Simulation summary

GGA-PBEsol gives GeSi3 in C2 (-4.5% biaxial strain in the (001) plane, other dimensions held) an average nearest-neighbor distance ⟨d_NN⟩ of 2.289 Å, a shortest Ge nearest-neighbour distance of 2.312 Å and a first-shell Ge bond distance (max.) of 2.404 Å. GGA-PBE predicts that Hf₂SrBaO₆ in P4/mmm, tetragonal ((100) in-plane biaxial strain of +2%) has an energy difference ΔE with respect to the unstrained lattice of 12.25 meV per atom and an avg. in-plane stress (+ = tension) of 6.119 GPa. r2SCAN meta-GGA predicts that alpha-B in R3̄m, rhombohedral (+0.75% axial strain in the [11̄00] direction) has an average volume per atom of 7.3 Å³ per atom. In the lab, unstrained B (R-3m) shows a volume of 7.32 Å³/atom (diffraction). PET-OMat-S (machine-learned potential) predicts that AlNi in R3̄m, rhombohedral has an E_f of -0.40 eV per atom. Experimentally, AlNi (B2, Pm-3m) has a formation enthalpy of -120 kJ/mol, or -0.61 eV/atom. SCAN predicts that Ga₂NP in P4̄m2, tetragonal (-3.6% axial strain in the [100] direction) has an average volume per atom of 15.2 Å³ per atom. rev-vdW-DF2 predicts that MgGeHf₂O₆ in R3, rhombohedral has an average volume per atom of 12.3 Å³ per atom. PW91 gives an isolated sheet of SbGaSe₂Te (remark: doubtful) an EA of 4.45 eV. PBE+U predicts that LiNiAsO4 in Pnma has a magnetic moment of 0.00 μB per atom. GFN1-xTB (tight binding) gives an isolated sheet of PbSe (remark: without LO-TO splitting) a highest phonon wavenumber at q = 0 (without LO–TO splitting) of 200 cm⁻¹. GGA-PBEsol predicts that a sheet of BiSbTe3 has a theoretical bandgap of 0.74 eV. GGA-PBE predicts that Sr3Zr2SnO9 in P4/mmm has an elastic stiffness constant C13 of 74.78 GPa, an elastic stiffness constant C33 of 302.7 GPa, an elastic stiffness constant C44 of 75.40 GPa, a Poisson's ratio (Voigt–Reuss–Hill average) of 0.252, an aggregate compressional wave velocity V_P of 6.998 km s⁻¹ and a transverse wave speed c_T in a polycrystalline solid of 4.028 km s⁻¹. DFT-LDA predicts that Co₂Mn in P3̄m1, trigonal (at 2.5 gigapascals) (remark: without LO-TO splitting) has a highest phonon wavenumber at q = 0 (without LO–TO splitting) of 329 cm⁻¹.